{"compound": "MnFe", "space_group": "#65", "method": "MS-B86bl", "remark": "doubtful", "density of states within about 0.2 eV of the Fermi energy [states/eV per atom]": 0.726, "maximum site-projected spin moment [μ_B]": 2.233}
{"compound": "Sr3ZnO4", "space_group": "#38", "method": "DD-r²SCANH", "strong-absorption edge at α = 10 × 10⁴ cm⁻¹ [eV]": 5.249, "reflectance at 589 nm [%]": 7.295, "refractive index at 589 nm": 1.740, "extinction coefficient κ (λ = 589 nm)": 0.000, "refractive index at 193 nm": 1.885, "extinction coefficient κ (λ = 193 nm)": 0.280}
{"compound": "V4C2AsSe", "space_group": "#187", "method": "HSE", "calculated E_gap [eV]": 0.00}
{"compound": "β-WB", "space_group": "Cmcm", "system": "+1.2% biaxial strain in the (001) plane", "method": "HSE", "volume [Å^3/atom]": 10.4, "observed": "unstrained WB (I41/amd): volume = 10.27 Å³/atom (diffraction)"}
{"compound": "CuNbO3", "space_group": "#14", "system": "+0.8% isotropic strain within the (100) plane", "method": "r²SCAN", "unit-cell edge length a [Å]": 5.583, "unit-cell parameter b [Å]": 5.168, "cell parameter along the c axis [Å]": 7.751, "ρ [g/cm^3]": 6.105, "mean distance to the closest neighbouring atom [Å]": 1.923, "distance from niobium to the closest atom in its first coordination shell [Å]": 1.884}
{"compound": "AlGa2", "space_group": "#139", "method": "r²SCAN", "remark": "doubtful: the k-mesh, or the interpolation on it, may be too coarse", "unit-cell edge length a [Å]": 2.937, "cell parameter along the c axis [Å]": 11.80}
{"compound": "Zr3CoPd2Ge3", "space_group": "#38", "system": "lattice fixed to that of Ti3CoPd2Ge3", "method": "GGA-PBEsol", "density of states within about 0.2 eV of the Fermi energy [states/eV per atom]": 0.652}
{"compound": "RuFeP2", "space_group": "#11", "system": "+0.5% isotropic strain within the (001) plane", "method": "GGA-PBEsol", "unit-cell edge length a [Å]": 5.339, "unit-cell parameter b [Å]": 3.064, "cell parameter along the c axis [Å]": 5.929, "ρ [g/cm^3]": 7.495, "mean distance to the closest neighbouring atom [Å]": 2.263, "distance from ruthenium to the closest atom in its first coordination shell [Å]": 2.352}
{"compound": "MgCdSe2", "space_group": "#115", "method": "PBEsol+D3(BJ)", "bulk modulus K [GPa]": 53}
{"compound": "Sc2OsNi", "space_group": "#123", "method": "HSE", "bulk modulus K [GPa]": 136}
{"compound": "CsNaBi2Ti4O12", "space_group": "#38", "method": "r²SCAN", "volume [Å^3/atom]": 13.9}
{"compound": "Hf3Fe", "space_group": "#223", "method": "r²SCAN+rVV10", "remark": "not the ground state", "volume [Å^3/atom]": 19.3}